{"formula": "Cu3FeRh4O9", "sg": "P1, #1", "xc": "r2SCAN+U", "bulk modulus [GPa]": 130}
{"formula": "ZnMnO2", "sg": "P3m1", "xc": "r²SCAN", "bulk modulus [GPa]": 131}
{"formula": "Mg2Fe2Re2O9", "sg": "P-3c1", "xc": "r²SCAN", "bulk modulus [GPa]": 189}
{"formula": "Y2Sb6Si2B9N9Te6", "sg": "P3, #143", "xc": "r2SCAN+D4", "bulk modulus [GPa]": 46}
{"formula": "magnesium silicon nitride", "sg": "R-3m, #166", "experimental value": "MgSiN2 (Pna21): bulk modulus 184 GPa (powder)", "xc": "GGA-PBEsol", "bulk modulus [GPa]": 234}
{"formula": "Sc3Zr3CoSb2", "sg": "P-62m, #189", "xc": "GGA-PBEsol", "bulk modulus [GPa]": 97}
{"formula": "B46C13", "sg": "P1", "xc": "r²SCAN", "bulk modulus [GPa]": 251}
{"formula": "Zr6MnRu3Al2O2", "sg": "P4mm, #99", "xc": "r²SCAN", "bulk modulus [GPa]": 161}
{"formula": "A15 Nb3Cr", "xc": "r²SCAN", "bulk modulus [GPa]": 161}
{"formula": "NbWB2", "sg": "I4_1md, #109", "xc": "r²SCAN", "bulk modulus [GPa]": 314}
{"formula": "HfMnB4", "sg": "Cmmm, #65", "xc": "r²SCAN", "bulk modulus [GPa]": 237}
{"formula": "Ba3Fe2Sc2Ge2O5", "sg": "I4/mmm, #139", "xc": "r²SCAN", "bulk modulus [GPa]": 83}
{"formula": "TiPt6Cu5", "sg": "Cmmm", "xc": "r²SCAN", "bulk modulus [GPa]": 217}
{"formula": "Y2NiRh4B4", "sg": "Fmmm", "xc": "r²SCAN", "bulk modulus [GPa]": 183}
{"formula": "Ca2Ru3Ir2B4", "sg": "Fmmm", "xc": "r²SCAN", "bulk modulus [GPa]": 177}
{"formula": "CrRu3Ga2", "sg": "P-3m1, #164", "xc": "r²SCAN", "bulk modulus [GPa]": 221}